Computed values

We ran MACE-MPA-0 (machine-learned potential) on NbN (space group Fm-3m) (on the lattice of ZrN) and found that its longitudinal speed of sound in a polycrystal is 5.394 km/s, its transverse speed of sound in a polycrystal is 2.406 km/s and its elastic Debye temperature is 350.7 K. When unstrained NbN (Fm-3m) is measured, the Debye temperature is 363 K (calorimetric, heat capacity). When unstrained NbN (hexagonal epsilon-NbN, P63/mmc) is measured, the longitudinal speed of sound is 8.77 km/s (ceramic, 300 K, ultrasonic interferometry) and the transverse speed of sound is 4.91 km/s (ceramic, 300 K, ultrasonic interferometry). We ran DFT (PBE) on SiSbAsO7 (space group P63) (at 5 GPa) and found that its lattice constant a is 4.889 Å, its lattice constant c is 12.91 Å, its density is 4.184 g/cm³, its mean distance to the nearest neighbour is 1.753 Å, its shortest distance from Si to its first shell of neighbours is 1.770 Å and its longest distance from Si to its first shell of neighbours is 1.804 Å. We ran MACE-MPA-0 (machine-learned potential) on MoNiSi (space group F-43m) (on the lattice of TaNiSi) and found that its lowest optical phonon at the zone centre (negative if imaginary) is 158.8 cm⁻¹. We ran DFT (PBE) on AgInCuSn (space group Pm) and found that its lattice constant a is 5.735 Å, its lattice constant b is 4.246 Å, its lattice constant c is 6.945 Å, its density is 7.981 g/cm³, its mean distance to the nearest neighbour is 2.715 Å and its β of the conventional cell is 94.89 °.